DFT results

Na4H2O2BrCl [Pm] by r2SCAN+D3(BJ) → cell volume per atom 15.4 A^3/atom
AgPt2Pd2La [#44] by DFT-r2SCAN → average DOS within approximately ±0.4 eV of the Fermi level 0.618 states/eV per atom
RhAgKRbH6 [#156] by TASK (remark: doubtful) → mh* (harmonic average over directions) 1.486 m_0
wolframite-type MgWO4 [P2/c], +3.38% shear strain between [100] and [010] by HSE06+BSE → lowest direct exciton binding energy 1.087 eV, E_opt (first bright exciton) 4.029 eV, refractive index n at 589 nm with electron-hole interaction 2.193; vs expt.: unstrained MgWO4 (P2/c): refractive index 2.167 (at 1064 nm, greatest principal value, prisms)
HfZnO3 [#148] by SevenNet-0 (machine-learned potential) → lowest optical-branch frequency at the BZ center (negative for an imaginary mode) 98.73 cm-1
Ti2S4Br3Cl [#1], on the lattice of Hf2S4Br3Cl by HSE06+D3(BJ) → theoretical band gap 1.83 eV
Cd3Zn4Se7 [R3m] by DFT-HSE06 → formation energy -0.81 eV atom⁻¹
Zn4CdMgO6 [#156] by PET-OMAD-S (machine-learned potential) → bulk elastic modulus 129 GPa